Computed values

formula	symmetry	system	method	remark	result	experiment
double perovskite Sr2CuWO6	-	-	r²SCAN+rVV10	-	D_calc 7.02 g cm⁻³	-
CuBr-IV	-	-	r²SCAN+rVV10	-	net spin moment 0.0 μ_B/atom	-
tapiolite-(Mn) (MnTa2O6)	-	-	r²SCAN+U	-	spin polarisation of the current along its most favourable direction 0.0 %; maximal altermagnetic spin-splitting energy 0.00 eV; mean altermagnetic spin-splitting energy ⟨ΔE⟩ 0.000 eV; energy gain of the most stable altermagnetic configuration over the lowest non-altermagnetic one -4.5 meV per magnetic atom	-
RaBaFeWO6	I-4m2	-	r²SCAN+U	-	net spin moment 0.0 μ_B/atom	-
tetragonal Y2VO4(AsO4)	No. 119	-	r2SCAN	-	net spin moment 0.0 μ_B/atom	-
monoclinic CuCrO(AsO4)	No. 15	-	r2SCAN	-	net spin moment 0.2 μ_B/atom	-
K2BeTiO4	C2221	-	r2SCAN	-	net spin moment 0.0 μ_B/atom	-
hexagonal Ca7Au3	No. 186	-	r2SCAN	-	net spin moment 0.0 μ_B/atom	-
tetragonal Ca2Eu3Br4F6	No. 107	-	r²SCAN+rVV10	-	D_calc 5.61 g cm⁻³; decomposition energy (negative if stable) 16 meV/atom; cohesive energy per atom 5.03 eV per atom	-
rhombohedral ZrPd3	No. 166	-	r2SCAN	-	D_calc 10.65 g cm⁻³; decomposition energy (negative if stable) 7 meV/atom; cohesive energy per atom 5.34 eV per atom; D(E_F) 0.31 per eV per atom	-
chalcopyrite AgAlSe2	-	-	r²SCAN+rVV10	-	V/N 24 Å^3/atom	volume = 23.83 Å³/atom (diffraction)
trigonal ThZrN2Se	No. 156	-	r2SCAN	-	formation energy from the elements -1.9 eV per atom	-
gamma-TiFeH2	No. 65	treated as non-magnetic	r2SCAN	-	incompressibility 209 GPa	-
PbMnO3	Fd-3m	-	r²SCAN+rVV10	-	D_calc 8.47 g cm⁻³; decomposition energy (negative if stable) 144 meV/atom; cohesive energy per atom 4.68 eV per atom; D(E_F) 0.56 per eV per atom	-
tetragonal Li2MgS2	No. 132	-	r2SCAN	-	D_calc 1.67 g cm⁻³; decomposition energy (negative if stable) 119 meV/atom; cohesive energy per atom 3.61 eV per atom	-
hexagonal Na3ThCl7	No. 186	compare: mixture	RPBE against the same mixture	-	ΔE_RPBE vs. competing-phase mixture 20 meV/atom	-
orthorhombic Cs2LiVS4	No. 70	-	r²SCAN+rVV10	-	formation energy from the elements -1.4 eV per atom	-
hexagonal IrTeCl	No. 194	-	r²SCAN+rVV10	-	formation energy from the elements -0.4 eV per atom	-
monoclinic KAg2F7	No. 5	-	r2SCAN	-	calculated minimum vertical gap between the valence and conduction bands 1.58 eV	-
EuPO4	I41/amd	-	HSE06	-	E_g^HSE06 3.17 eV	-
CoCrCl4	Fdd2	-	r²SCAN+U	-	net spin moment 0.2 μ_B/atom	-
trigonal Tm6O7Se2	No. 164	-	HSE06	4f levels left out	calculated bandgap 3.2 eV	-
orthorhombic Sc3Cr2Si3	No. 63	-	r2SCAN	-	maximum magnetic moment on an individual atom 2.86 μ_B; magnetization 0.00 T; modulus of the electron spin polarization P(E_F) 0.0 %; energy gain of the FM state over the most stable alternative spin configuration -96 meV per magnetic atom	-
monoclinic KFeCl4	No. 14	-	r²SCAN+U+rVV10	-	D_calc 2.61 g cm⁻³	-
monoclinic LiBe(SO4)F	No. 9	-	HSE06	-	net spin moment 0.0 μ_B/atom	-
orthorhombic Ba5Ti3O11	No. 38	-	HSE06	-	calculated bandgap 3.7 eV	-
tetragonal MgAlVO4	No. 76	-	r²SCAN+U	-	formation energy from the elements -3.0 eV per atom	-
orthorhombic MnRuF8	No. 20	-	r²SCAN+U	-	formation energy from the elements -2.2 eV per atom	-
hexagonal K2Mo3Se3	No. 187	-	r2SCAN	-	formation energy from the elements -0.8 eV per atom	-
orthorhombic Sr3Mg3P4	No. 36	-	r²SCAN+rVV10	-	formation energy from the elements -1.2 eV per atom	-
hexagonal SrP	No. 189	-	r2SCAN	-	D_calc 3.46 g cm⁻³; decomposition energy (negative if stable) -26 meV/atom; cohesive energy per atom 3.84 eV per atom	-
BaHfF6	P42/mcm	-	r2SCAN	-	V/N 17 Å^3/atom	-